DFT results

Zn3SSeTe (P3m1, no. 156) by SevenNet-l3i5 (machine-learned potential) => lowest optical phonon at the zone centre (negative if imaginary) 26.01 cm⁻¹
AlB3N4 (Pmm2), at 2 GPa by GFN1-xTB (tight binding) => theoretical smallest direct gap 1.667 eV
ordered InSe0.75S0.25 (P3m1, no. 156) by PBE+D3(BJ) => electron effective mass 0.08 electron masses
GeSi15 (Amm2), +1% biaxial strain in the (010) plane by GFN1-xTB (tight binding) => electron effective mass 0.36 electron masses
Mg2Co3Pt3C2 (P-4m2, no. 115) by SCAN (remark: doubtful: it includes the strain energy of another functional's geometry) => formation energy -0.1 eV per atom
CaF2-type cobalt disilicide, -0.8% (110) biaxial strain by GFN1-xTB (tight binding) => volume 14 Å³ per atom; vs expt.: unstrained CoSi2 (Fm-3m): volume = 12.87 Å³/atom (diffraction)
YTaAg2Cu8 (R3m, no. 160), +2% (0001) biaxial strain by DFT-PBE => volume 15 Å³ per atom
Cr3Si-type V3Co, at the lattice parameters of V3Rh by DFT (LDA) => theoretical band gap 0.0 eV
Li2SnWO6 (R3, no. 146) by DFT-PBE => electron effective mass 0.74 electron masses
Mg10TlGa (C2), -4.5% biaxial strain in the (001) plane, other dimensions held by SevenNet-l3i5 (machine-learned potential) => energy relative to the unstrained cell 25.75 meV/atom, mean in-plane stress, positive in tension -4.547 GPa
InGaNAs (P3m1) by PET-MAD-S 1.6+D3(BJ) (machine-learned potential) => bulk modulus 93 GPa
CoNiGeSi (P21, no. 4), -1.5% (010) biaxial strain by RPBE => density of states within about 0.2 eV of the Fermi level 0.451 states/eV per atom
FeCoPdNi (Pmmm, no. 47) by DFT-PBEsol => magnetic moment 1.4 μB per atom; vs expt.: Fe0.25Co0.25Ni0.25Pd0.25 (alloy, Fm-3m): saturation moment per atom = 1.458 μB (50 K, isothermal magnetization curve)
Cd3Be3S5Se (P3m1, no. 156), +1% uniaxial deformation along [0001] by HSE06@PBE => theoretical smallest direct gap 2.495 eV
α-germanium(II) telluride by MACE-MPA-0 (machine-learned potential) (remark: without LO-TO splitting) => highest zone-center phonon 140 cm⁻¹; vs expt.: highest zone-centre phonon = 122 cm⁻¹ (rhombohedral, A1 mode, Raman)
MnPtTe2 (Pmma), +1% uniaxial strain along [100] by DFT-HSE06 => largest spin moment on one atom 4.148 μB